Calculated properties

cubic NaPbCoH₆ [No. 216] by optB88-vdW => atomic volume 10.5 Å3/atom
orthorhombic CH₃Cl [No. 36], under 1.5 GPa pressure by LDA => atomic volume 9.2 Å3/atom
tetragonal C₃H₉In [No. 86], under 3 GPa pressure by rVV10 => atomic volume 8.4 Å3/atom; vs experimental value: C3H9In (P42/n) at ambient pressure: volume 10.27 Å³/atom (100 K, diffraction)
tetragonal Li₃BiTe₄ [No. 139] by r2SCAN => atomic volume 27.3 Å3/atom
hexagonal YRu₂Hg₃ [No. 191] by HSE06 (remark: doubtful) => atomic volume 20.9 Å3/atom
trigonal Ba₂Sc₃GaO₈ [No. 143] by PBEsol => atomic volume 17.5 Å3/atom
HfFeH [Pmma] by rVV10 => atomic volume 11.5 Å3/atom
L21 TaCo₂Al by MACE-MPA-0 (machine-learned potential) => atomic volume 12.9 Å3/atom